With SCAN, we obtain for a sheet of Zr2N2ClBr [R3m] (2 layers) a calculated band gap of 1.79 eV. Experiment gives Al0.2Ga0.8As (alloy, F-43m) a band gap of 1.7 eV (film, host layers of quantum well solar cell). Calculations on Ga4AlAs5 (100) [I-4] (18.0 Å thick layer) with HSE06@PBE yield a calculated band gap of 1.54 eV. Calculations on the (010) surface of Fe3Co2 [Fmmm] (6.0 Å film) with DFT-PBEsol yield a calculated band gap of 0.00 eV. Calculations on the (001) surface of Sc2GaN3 [I4/mmm] (6.6 Å film) with DFT (LDA) yield a calculated band gap of 0.85 eV. Calculations on MgZnTe2 (100) [Pmn21] (6.7 Å thick layer) with PW91 yield a calculated band gap of 2.53 eV. Calculations on Mg3ZnSeS3 [Pm-3m] with HSEsol yield a calculated band gap of 1.03 eV. With SCAN, we obtain for Sn3Si2Ge3 [Cm] a calculated band gap of 0.00 eV. Calculations on the (100) surface of FeTeSe [Pmn21] (9.3 Å film) with DFT-PBE (remark: doubtful) yield a calculated band gap of 0.00 eV. With DFT-HSE06, we obtain for the (100) surface of Si5C3Ge2 [C2] (15.3 Å film) (remark: doubtful: the cells may differ in a second way, such as a distortion that only some of them made, so their differences needn't come from the stated change) a calculated band gap of 0.88 eV. Calculations on a 2D sheet of BiSbSeTe2 [C2/m] (1L nanosheet) with PBE+D4 yield a calculated band gap of 0.78 eV. With DFT-HSE06, we obtain for AgCuIn2S4 (100) [I-4] (8.4 Å thick layer) a calculated band gap of 1.59 eV. Calculations on MnPdSi [P-62m] with DFT-r2SCAN yield a calculated band gap of 0.00 eV. Calculations on CoMnN2 (11-20) [R3m] (7.4 Å thick layer) with DFT-PBEsol (remark: doubtful) yield a calculated band gap of 0.00 eV. As measured, BaSnO3 (Pm-3m) has a band gap of 3.0 eV. With PBE0@PBE, we obtain for cubic BaSnO3 [Pm-3m] a calculated band gap of 3.29 eV. As measured, bulk Cr (Im-3m) has a band gap of 0 eV (a metal, no gap). Calculations on bcc Cr (110) (6.0 Å thick layer) with DFT-PBEsol (remark: doubtful) yield a calculated band gap of 0.00 eV. With DFT-PBE, we obtain for Y2Sc2AlPN4 [Imm2] a calculated band gap of 0.00 eV. When S (Fddd) is measured, the band gap is 2.65 eV (direct). With PBE0@PBE, we obtain for S [C2] a calculated band gap of 3.45 eV. In experiments on Si0.5Ge0.5 (alloy, amorphous), the optical gap is 1.43 eV (film, hydrogenated a-Si,Ge:H, about 50 at.% Ge, magnetron sputtered, Tauc plot). Calculations on the (110) surface of zinc-blende SiGe [F-43m] (5.9 Å film, hydrogen-capped) with PBE0@PBE yield a calculated band gap of 2.82 eV. Calculations on WMoN (110) [I41md] (6.0 Å thick layer) with WC yield a calculated band gap of 0.00 eV. Calculations on a sheet of Al3In2GaSe6 with DFT-PBEsol yield a calculated band gap of 2.07 eV. Calculations on ZrTiGe2Si2 (100) [C2] (10.9 Å thick layer) with DFT-r2SCAN yield a calculated band gap of 0.00 eV. Experimentally, Al0.75Ga0.25N (alloy, wurtzite, P63mc) has a band gap of 5.25 eV (film, 300 K, deep-UV photoluminescence). With HSE06@PBE, we obtain for GaAl3N4 [P3m1] a calculated band gap of 4.51 eV. As measured, bulk TiRh (phase not stated) has a band gap of 0 eV (a metal, no gap). Calculations on TiRh (11-20) [R-3m] (7.3 Å thick layer) with DFT-PBE yield a calculated band gap of 0.00 eV. Calculations on zinc-blende SnC (110) (10.7 Å film with H-terminated surfaces) with GLLB-SC yield a calculated band gap of 2.46 eV. With PBE+D3(BJ), we obtain for In2AlPAs2 [Cm] a calculated band gap of 0.46 eV. Experimentally, bulk GeO2 (hexagonal, quartz type, P3121) has a band gap of 6.6 eV. Calculations on α-quartz GeO2 (0001) [P3221] (9.6 Å thick layer) with HSE06@PBE yield a calculated band gap of 5.30 eV. In experiments on bulk CdSe (cubic, F-43m), the band gap is 1.77 eV (0 K value). Calculations on the (110) surface of zinc-blende CdSe [F-43m] (11.0 Å film) with HSE06@PBE yield a calculated band gap of 1.91 eV. Calculations on In2Ga2AlAs5 [Cm] with HSE06@PBE yield a calculated band gap of 1.20 eV. In experiments on bulk Re (P63/mmc), the band gap is 0 eV (a metal, no gap). Calculations on hexagonal close-packed Re (11-20) (9.7 Å thick layer) with rVV10 yield a calculated band gap of 0.00 eV. Measurements on bulk ZrS (NaCl type, Fm-3m) find a band gap of 0 eV (a metal, no gap). Calculations on WC-type ZrS (11-20) (6.9 Å thick layer) with PW91 yield a calculated band gap of 0.00 eV. Calculations on ZrVP (001) [Pnma] (15.6 Å thick layer) with DFT-PBEsol yield a calculated band gap of 0.00 eV. With HSE06@PBE, we obtain for In5GaSe4S2 [Cm] a calculated band gap of 1.18 eV.